C6H20CuN10 (P-1): theory against experiment

Volume. Calculations give 8.03 Å³/atom with r2SCAN+rVV10. Measurements give 8.60 Å³/atom (296 K, diffraction).